DFT results

crystal & space group & system & method & remark & volume [Å³ per atom] & measured \\
\hline
Ti$_2$WGe$_2$Si$_4$ & C222, #21 & - & r2SCAN & - & 14 & - \\
PdSb$_2$ & Pnnm, #58 & uniaxial strain ∥ [010]: -2.4% & vdW-DF3-opt2 & - & 24 & unstrained PdSb2 (Pa-3): volume 22.45 Å³/atom (diffraction) \\
Ga$_4$CO$_4$ & I$\bar{4}$, #82 & uniaxial strain ∥ [110]: +1% & PET-MAD-S 1.6 (machine-learned potential) & - & 13 & - \\
Lu4SiGe3O14 & R-3m & - & MACE-MPA-0 (machine-learned potential) & - & 11 & - \\
Sr$_2$FeO$_3$ & Immm, #71 & - & PET-OMat-S (machine-learned potential) & - & 15 & - \\
BaSr$_3$Te$_4$ & Cmmm, #65 & - & PBEsol & - & 38 & - \\
PtTe$_5$ & Cmmm, #65 & 4.5 GPa & optB88-vdW & - & 28 & - \\
NbTiGe & I4/mmm & - & PBEsol & - & 16 & - \\
NiAu$_2$CuSn$_2$ & Immm, #71 & uniaxial strain ∥ [001]: +0.75% & PBEsol & - & 17 & - \\
Pd$_5$PtAg$_2$ & P2/m, #10 & - & OFR2 & - & 15 & - \\
CrPt$_2$Ni & P4/mmm, #123 & - & PBEsol & - & 13 & - \\
AuPt$_2$Zn & I$\bar{4}$m2, #119 & ε$_{biax}$ = -2% in the (001) plane & MACE-MPA-0 (machine-learned potential) & - & 16 & - \\
La3SbBi2 & P-3m1 & - & HSE03+SOC & - & 36 & - \\
ScZrRhCu & F$\bar{4}$3m, #216 & ε$_{biax}$ = +0.75% in the (001) plane & vdW-DF3-opt2 & - & 17 & - \\
Al$_7$P$_2$Bi$_3$Sb$_2$ & R3m, #160 & - & PBEsol & - & 28 & - \\
Si3Ge2Sn & I-4m2 & -2.4% uniaxial strain along [001] & HSE06 & - & 23 & - \\
CsLi$_2$BiBr$_6$ & R$\bar{3}$, #148 & ε$_{biax}$ = -1% in the (10$\bar{1}$0) plane & SevenNet-0 (machine-learned potential) & - & 38 & - \\
rhombohedral perovskite LaGaO$_3$ & - & 5 GPa & r2SCAN & - & 12 & LaGaO3 (R-3c) at ambient pressure: volume 11.91 Å³/atom (diffraction) \\
Mo$_2$Cr$_3$Fe & R$\bar{3}$m, #166 & uniaxial strain ∥ [11$\bar{2}$0]: -3% & HSE06 & - & 12 & - \\
Pb2TiNbO6 & P4/mmm & +2% biaxial strain in the (001) plane & HISS & - & 13 & - \\
CdMoF$_6$ & R$\bar{3}$, #148 & - & PBEsol & doubtful: two programs disagree under PBEsol & 15 & - \\
ZnMoF$_6$ & R$\bar{3}$, #148 & - & PBEsol & - & 14 & - \\
Cd$_3$ZnS$_2$Te$_2$ & P3m1, #156 & 6 GPa & Stillinger-Weber (force field) & - & 25 & - \\
NbWSi & Fmmm & - & HSE06 & - & 15 & - \\